Calculated properties

hexagonal VPtGa in P6$_{3}$/mmc, no. 194 was studied in HSE06 (remark: not the ground state; doubtful), where its volume equals 14.4 Å3/atom.

trigonal Li$_{3}$YAs$_{2}$ in P$\bar{3}$m1, no. 164 was studied in optB88-vdW, where its volume equals 17.6 Å3/atom.

Within r2SCAN, orthorhombic ordered Cd$_{0.75}$Zn$_{0.25}$Te in Amm2, no. 38 ([100] axis strained uniaxially by -1.5%) is found to have a volume of 33.3 Å3/atom.

Within PBEsol, Cs4Au4Se2TeS in Imm2 is found to have a volume of 36.0 Å3/atom.

orthorhombic mercury selenide (HgSe) in Cmc2$_{1}$, no. 36 was studied in r2SCAN, where its volume equals 29.6 Å3/atom. Experiment gives HgSe (F-43m) a volume of 27.98 Å³/atom (diffraction).

rhombohedral lanthanum lutetium oxide (LaLuO$_{3}$) in R$\bar{3}$, no. 148 was studied in GAM, where its volume equals 16.3 Å3/atom.

VCrW in I4mm was studied in optB86b-vdW, where its volume equals 13.4 Å3/atom.

Within optPBE-vdW, orthorhombic thiophosphoryl fluoride (PSF$_{3}$) in Pmn2$_{1}$, no. 31 (pressure: 1.5 GPa) is found to have a volume of 16.8 Å3/atom.

orthorhombic RbAu$_{2}$SbSe$_{4}$ in I222, no. 23 (pressure: 1.5 GPa) was studied in r2SCAN, where its volume equals 29.8 Å3/atom.

Within GFN1-xTB (tight binding), rhombohedral In$_{4}$PAs$_{2}$Sb in R3m, no. 160 is found to have a volume of 29.2 Å3/atom.

orthorhombic ordered Mo$_{0.625}$W$_{0.375}$ in Cmmm, no. 65 was studied in PBEsol, where its volume equals 15.5 Å3/atom.

tetragonal calcium tungstate (CaWO$_{4}$) in I4$_{1}$/a, no. 88 ([001] axis strained uniaxially by -1.5%) was studied in SevenNet-l3i5 (machine-learned potential), where its volume equals 13.5 Å3/atom. In the lab, unstrained CaWO4 (I41/a) shows a volume of 13.03 Å³/atom (diffraction).

Within BEEF-vdW, tetragonal Mg$_{3}$ZrIr$_{4}$ in P4/mmm, no. 123 is found to have a volume of 16.0 Å3/atom.

Within BEEF-vdW, ZnSn5 in Cmmm is found to have a volume of 27.0 Å3/atom.

Within rev-vdW-DF2, bcc lithium is found to have a volume of 20.1 Å3/atom. In experiments on Li (Im-3m), the volume is 21.63 Å³/atom (293 K, diffraction).

AlClBr2 in P1 was studied in HSE06+D3(BJ), where its volume equals 24.8 Å3/atom.

Cd4MgSe2Te3 in R3m was studied in PET-MAD-S 1.6+D3(BJ) (machine-learned potential), where its volume equals 31.7 Å3/atom.

monoclinic ordered Mg$_{0.5}$Cd$_{0.5}$Se in Cm, no. 8 was studied in PET-OMat-S (machine-learned potential), where its volume equals 28.4 Å3/atom.

Within PBEsol, orthorhombic ZrPd$_{3}$Au$_{2}$ in Cmmm, no. 65 is found to have a volume of 16.1 Å3/atom.

Within HSE06, cubic triiron aluminide (Fe$_{3}$Al) in Fm$\bar{3}$m, no. 225 (biaxial ε$_{∥}$ = +3.6%, (111) plane) is found to have a volume of 13.3 Å3/atom.

Within HSE06, orthorhombic La$_{2}$Ru$_{2}$SiGe in Imma, no. 74 is found to have a volume of 21.8 Å3/atom.

orthorhombic PbSi$_{4}$C in Imm2, no. 44 ([010] axis strained uniaxially by -1.2%) was studied in mBEEF, where its volume equals 18.9 Å3/atom.

hexagonal Si$_{3}$Sb$_{4}$ in P6$_{3}$/m, no. 176 was studied in PBEsol, where its volume equals 31.4 Å3/atom.

Within r2SCAN+SOC, tetragonal PtAuAg$_{2}$ in P4mm, no. 99 is found to have a volume of 16.6 Å3/atom.

Sn3Ge2SiN8 in R3m (at 6 GPa) was studied in LDA, where its volume equals 10.8 Å3/atom.

tetragonal gallium phosphide (GaP) in I4mm, no. 107 was studied in SCAN, where its volume equals 17.9 Å3/atom. As measured, GaP (F-43m) has a volume of 20.24 Å³/atom (diffraction).

monoclinic BaCu$_{2}$SiSe$_{2}$Te$_{2}$ in C2, no. 5 was studied in r2SCAN, where its volume equals 27.6 Å3/atom.

rhombohedral Sn$_{3}$AsO$_{4}$F$_{3}$ in R3, no. 146 was studied in LDA, where its volume equals 15.7 Å3/atom.

Within r2SCAN, trigonal Ga$_{9}$NAs$_{8}$ in P31m, no. 157 (biaxial ε$_{∥}$ = +2.4%, (10$\bar{1}$0) plane) is found to have a volume of 22.0 Å3/atom.

rhombohedral Nb$_{2}$WAl$_{3}$ in R$\bar{3}$m, no. 166 was studied in HSE06, where its volume equals 16.1 Å3/atom.

trigonal TaCo$_{2}$As$_{2}$ in P$\bar{3}$m1, no. 164 was studied in HSE06, where its volume equals 14.4 Å3/atom.

tetragonal Ba$_{2}$AgAsO$_{6}$ in I4/m, no. 87 was studied in HSE06, where its volume equals 13.5 Å3/atom.